DFT results

## RbVBr3 in P63/mmc
r2SCAN results
remark: not the ground state
average volume per atom: 31.0 A^3/atom
measured: volume 29.85 Å³/atom (diffraction)

## cassiterite (SnO2), under biaxial strain of +2% in the (100) plane
PBEsol results
average volume per atom: 12.3 A^3/atom
measured: unstrained SnO2 (P42/mnm): volume 11.92 Å³/atom (diffraction)

## LaN in P63/mmc
PBEsol results
average volume per atom: 20.9 A^3/atom
measured: LaN (Fm-3m): volume 18.50 Å³/atom (diffraction)

## Ti2Co in I4/mmm
r2SCAN results
average volume per atom: 14.4 A^3/atom
measured: Ti2Co (Fd-3m): volume 12.70 Å³/atom (diffraction)

## CuRh2Al4 in Cmmm
PBEsol results
average volume per atom: 14.4 A^3/atom

## CuInSiGeO6 in R3
SG4 results
average volume per atom: 9.5 A^3/atom

## TaNbRu4Pt2 in I4/mmm
r²SCAN+rVV10 results
average volume per atom: 14.6 A^3/atom

## MoP2 in C2/m, at 3 GPa
HSE06 results
average volume per atom: 14.1 A^3/atom

## GaAl3AsSb3 in P3m1, uniaxial strain ε = -1.2% along [0001]
HSE06 results
average volume per atom: 27.5 A^3/atom

## MgCdInBi in Pmmm, uniaxial strain ε = -0.8% along [001]
r2SCAN results
average volume per atom: 25.4 A^3/atom

## Au2InGaSe2Te2 in C2
PET-OMat-S (machine-learned potential) results
average volume per atom: 29.9 A^3/atom

## ZrRhAs in F-43m
PBEsol results
average volume per atom: 18.3 A^3/atom

## Ni3Sn2Pb in R32
PBEsol results
average volume per atom: 17.3 A^3/atom

## ordered ScSe0.5Te0.5 in P63/mmc
LDA results
average volume per atom: 21.8 A^3/atom

## NaCd2ScSe3S in Cm
r2SCAN results
average volume per atom: 28.5 A^3/atom

## TiVMoRuN2 in C2
HSE06 results
average volume per atom: 11.1 A^3/atom

## WO2 in C2/c
r²SCAN+D3(BJ) results
average volume per atom: 11.0 A^3/atom
measured: WO2 (P21/c): volume 11.09 Å³/atom (diffraction)

## ScHf3Ti2 in Amm2
PBEsol results
average volume per atom: 20.1 A^3/atom

## Ta2SiB in P63/mmc
SCAN results
average volume per atom: 14.0 A^3/atom

## Na2AgTlBr3Cl3 in P1
r2SCAN results
average volume per atom: 27.4 A^3/atom

## CuGa3As2Se2 in P-4m2, under 3 GPa pressure
OFR2 results
average volume per atom: 21.1 A^3/atom

## CaGeF6 in R-3m
SevenNet-0 (machine-learned potential) results
average volume per atom: 12.2 A^3/atom

## SrMoIr in P4/nmm
HSE12s results
average volume per atom: 24.0 A^3/atom

## MgO in F-43m
PBEsol results
average volume per atom: 11.9 A^3/atom
measured: MgO (Fm-3m): volume 9.33 Å³/atom (298 K, diffraction)

## Sr2CaFe3Si6 in C2/m
r2SCAN results
average volume per atom: 18.2 A^3/atom

## K3VO8 in I-42m
MACE-MPA-0 (machine-learned potential) results
average volume per atom: 15.5 A^3/atom

## AlBAs2 in Pmn21
r²SCAN+D3(BJ)+SOC results
average volume per atom: 17.7 A^3/atom

## H2As2ZrO6 in P-3
r²SCAN+D3(BJ) results
average volume per atom: 13.0 A^3/atom

## MgAuGaSe3 in Cm
HSE06 results
average volume per atom: 25.2 A^3/atom

## ordered MgS0.5Se0.5 in P-4m2, uniaxial strain ε = -1.2% along [001]
PBEsol results
average volume per atom: 24.2 A^3/atom

## Ti6In2O in P-3m1
HISS results
average volume per atom: 15.8 A^3/atom

## PdSbAs in Pmn21
LDA results
average volume per atom: 20.5 A^3/atom